DFT results

| compound | space group | system | lab value | theory | remark | atomic volume [Å³/atom] |
|---|---|---|---|---|---|---|
| orthorhombic ordered CsNa0.5Li0.5Te0.25Se0.75 | Fmm2 | - | - | DFT-PBEsol | - | 32.1 |
| cubic intermetallic NaCaBi | F-43m | - | - | PET-OMat-S (machine-learned potential) | - | 35.7 |
| monoclinic Ca5VO6 (calcium vanadium oxide) | C2/m | -2% uniaxial strain along [010] | - | DFT-PBEsol | not the ground state | 12.6 |
| orthorhombic Lu2InGe (lutetium indium germanide) | Amm2 | - | - | r2SCAN+SOC | - | 23.5 |
| orthorhombic MoSbAs | Cmc21 | - | - | DFT-PBEsol | - | 19.0 |
| GaAl3As3Sb | P3m1 | - | - | GFN1-xTB (tight binding) | - | 23.2 |
| hexagonal TaInS2 (tantalum indium sulfide) | P-6m2 | -1.2% uniaxial strain along [0001] | - | HSEsol | - | 19.7 |
| Y2S3 | R-3 | - | Y2S3 (P21/m): volume = 23.57 Å³/atom (293 K, diffraction) | r2SCAN+rVV10 | - | 26.2 |